First-principles data

According to anisotropic Eliashberg theory in r2SCAN, Cu<sub>5</sub>GeZn<sub>2</sub> in #6 has an anisotropic Eliashberg T<sub>c</sub> (r2SCAN) of 0.0 K. According to r2SCAN, GeSSc<sub>2</sub> in #166 has an atomic volume of 20 Å³/atom. According to Ziman's formula (on r2SCAN's electron-phonon coupling, with PBEsol's spin-orbit correction), ZrW2 in Fd-3m has a relative increase in electron-phonon resistivity with temperature at 300 K in r²SCAN (spin-orbit correction included, if any) of 0.364 % per K. According to DD-RSH-CAM with spin-orbit coupling, Ca<sub>2</sub>SeTe in #160 has a theoretical bandgap energy of 4.1 eV. At the r2SCAN level, VCu in P4/nmm shows an E<sub>f</sub> of 0.1 eV atom⁻¹. According to r2SCAN, BaO<sub>3</sub>Sn<sub>2</sub> in #15 has an E<sub>f</sub> of -2.0 eV atom⁻¹. According to r2SCAN, Ni<sub>2</sub>ScSi<sub>3</sub> in #139 has an E<sub>f</sub> of -0.7 eV atom⁻¹. At the r2SCAN+U level, O<sub>7</sub>RuSr<sub>3</sub>Ti in #107 (remark: the magnetic order is undecided) shows a magnetic moment per atom of 0.2 μB/atom. At the r2SCAN level, Ruddlesden–Popper O<sub>7</sub>Sr<sub>3</sub>V<sub>2</sub> shows a G of 87 GPa and a Young's modulus of 221 GPa. At the PBEsol level, GaPPd<sub>5</sub> in #123 shows an incompressibility of 194 GPa. At the r2SCAN level, the (3 0 -1) face of AsCd<sub>2</sub>Ge<sub>2</sub>P<sub>3</sub> in #5 shows an ionization potential (IP) of 5.3 eV. At the r2SCAN level, the (0 0 1) face of AgInTe<sub>3</sub>Zn in #122 shows an E<sub>surf</sub> of 0.3 J m⁻². At the r2SCAN level, Se<sub>2</sub>SnY<sub>3</sub> in #15 shows a density of 5.74 g/cm3, a formation energy with respect to competing phases of -3 meV atom⁻¹, a crystal binding energy relative to isolated atoms of 5.13 eV atom⁻¹ and an electronic density of states at the Fermi level N(E<sub>F</sub>) of 0.28 per eV per atom. At the r2SCAN level, Mg2SeS in R-3m shows a density of 3.48 g/cm3, a formation energy with respect to competing phases of 19 meV atom⁻¹ and a crystal binding energy relative to isolated atoms of 3.78 eV atom⁻¹. According to r2SCAN, B20 PtAl in P213 has a transport spin polarisation P<sub>t</sub> (negative for minority spin) of 0.00 %, a minimum plasma frequency over all directions of 2.91 eV, a free-carrier plasma frequency along the direction where it is highest of 2.91 eV, a bulk resistivity times mean free path, ρ<sub>0λ</sub> of 37.0 10⁻¹⁶ Ω m², a (ρλ)_min (best transport axis) of 37.0 10⁻¹⁶ Ω m² and a resistivity times electron mean free path along the axis where the product is largest of 37.0 10⁻¹⁶ Ω m². At the r2SCAN level, the (1 0 1) face of In<sub>2</sub>O<sub>5</sub>Si in #58 shows an E<sub>surf</sub> of 0.9 J m⁻². According to r2SCAN+rVV10, In5Se5Br in P21/m (no spin) has a theoretical smallest direct band-gap energy E<sub>g</sub>,dir of 0.96 eV. According to strained cells' levels (r2SCAN, without spin-orbit coupling), LaN<sub>3</sub>V in #1 has an electron deformation potential of 0.9 eV. According to AMSET without the carriers' screening of phonons (r2SCAN's bands fitted to HSE06's, with spin-orbit coupling), LiGaS2 in Pna21 has a fraction of hole scattering due to polar phonons in the pure crystal at 600 K of 94 %, a thermoelectric power factor (PF) anisotropy ratio, best/worst axis, with hole doping optimized for the best axis (AMSET, T = 600 K) of 1.6, a doping-optimised p-type AMSET power factor along the most favourable axis at 600 K of 5.8 μW/(cm K²), an AMSET-predicted p-type electrical conductivity at a carrier density of 10¹⁹ cm⁻³ and T = 600 K of 6 S/cm and a hole mobility at p = 10¹⁹ cm⁻³ and 600 K (AMSET) of 4 cm² V⁻¹ s⁻¹. According to r2SCAN, BaPdGe2 in Cmcm has a density of 6.86 g/cm3, a formation energy with respect to competing phases of 39 meV atom⁻¹, a crystal binding energy relative to isolated atoms of 4.12 eV atom⁻¹ and an electronic density of states at the Fermi level N(E<sub>F</sub>) of 0.57 per eV per atom. At the r2SCAN level, NiTeO4 in P2/c shows a density of 6.44 g/cm3, a formation energy with respect to competing phases of 9 meV atom⁻¹ and a crystal binding energy relative to isolated atoms of 4.16 eV atom⁻¹. According to r2SCAN+rVV10, I<sub>5</sub>In<sub>3</sub>Sn in #19 has an incompressibility of 18 GPa. According to r2SCAN, Sc2SiTe in I41/amd has an incompressibility of 71 GPa. Experiment gives K2NiP2 (Cmcm) a volume of 24.76 Å³/atom (diffraction). At the r2SCAN level, K2NiP2 in Cmcm shows an atomic volume of 24 Å³/atom. At the r2SCAN level, Mo3Mn3B8 in Pmm2 shows a density of 7.21 g/cm3, a formation energy with respect to competing phases of 26 meV atom⁻¹, a crystal binding energy relative to isolated atoms of 5.88 eV atom⁻¹ and an electronic density of states at the Fermi level N(E<sub>F</sub>) of 0.34 per eV per atom. According to r2SCAN, Ba2IrO4 in I4/mmm has an E<sub>f</sub> of -2.1 eV atom⁻¹. At the r2SCAN level, the (0 0 1) face of CoLaSb<sub>2</sub> in #129 shows an E<sub>surf</sub> of 0.9 J m⁻². At the r2SCAN level, Tb2MgGe2 in P4/mbm shows an atomic volume of 22 Å³/atom. According to r2SCAN, CNb<sub>2</sub>Sn MAX phase has a logarithmic average phonon frequency ω<sub>log</sub> in r2SCAN of 22.7 meV, a defect-free London length λ<sub>L</sub> with the r2SCAN functional of 43 nm, a r2SCAN superconducting coherence length in the clean limit of 566 nm, a r2SCAN superconducting gap anisotropy on the Fermi surface of 55 % and a λ⟨ω²⟩ (r2SCAN) of 534 meV². According to r2SCAN, C<sub>3</sub>Nb<sub>2</sub>Zr<sub>2</sub> in #12 has a density of 6.95 g/cm3, a formation energy with respect to competing phases of -7 meV atom⁻¹, a crystal binding energy relative to isolated atoms of 7.56 eV atom⁻¹ and an electronic density of states at the Fermi level N(E<sub>F</sub>) of 0.30 per eV per atom. At the HSE06 level, BaMgO<sub>5</sub>Y<sub>2</sub> in #71 shows a HSE06 conduction-band complexity factor of 1, a HSE06 electron effective mass along the lightest direction of 0.53 m_e, a m<sub>e</sub>* (HSE06, heaviest direction) of 0.96 m_e, a minimum same-k energy spacing from the lowest conduction band to the next near the conduction band minimum in HSE06 of 2.25 eV, an assured Fermi surface complexity factor for electrons from HSE06 of 1 and an assured DOS mass m<sub>d</sub>* for electrons from HSE06 of 0.74 m_e. According to Slack's formula on r2SCAN's elastic constants, AgCd2AlSe4 in I-42m has a lattice thermal conductivity estimated with the Slack equation at 300 K of 0.968 W m⁻¹ K⁻¹.